| Compound | Space group | Theory | Remark | Debye temperature from elastic constants [K] | experiment |
|---|---|---|---|---|---|
| RhCuAl2 | P4/mmm | DFT-LDA | - | 460.3 | - |
| alpha-Ti | P63/mmc | DFT (PBEsol) | - | 400.9 | Debye temperature 420 K (low-temperature value) |
| hexagonal diamond elemental silicon | P63/mmc | DFT (PBEsol) | - | 620.5 | Si (diamond, Fd-3m): Debye temperature 650 K (0 K) |
| fcc palladium | - | DFT (r2SCAN) | - | 242.7 | Debye temperature 274 K (compiled low-temperature limit) |
| TiNbMoRu | F-43m | DFT (PBEsol) | - | 438.5 | - |
| B2 RuTi | - | DFT (r2SCAN) | - | 508.4 | - |
| RuCuNb2 | P4/mmm | DFT (r2SCAN) | - | 306.0 | - |
| InGaNAs | Pmm2 | MACE-MPA-0 (machine-learned potential) | doubtful: it relaxed to a cell whose proportions differ from the given one's by over 8% | 239.5 | - |
| Ru2CuAl | I-4m2 | DFT (PBEsol) | - | 391.8 | - |
| TiMoN | P3m1 | DFT (PBEsol) | - | 620.8 | - |
| MgPb3Se4 | Pm-3m | PET-OMAD-S (machine-learned potential) | - | 205.4 | - |
| rock-salt ZrC | Fm-3m | DFT (PBEsol) | - | 711.8 | Debye temperature 649 K (calorimetric, per gram-atom basis, average or preferred value, low-temperature heat capacity) |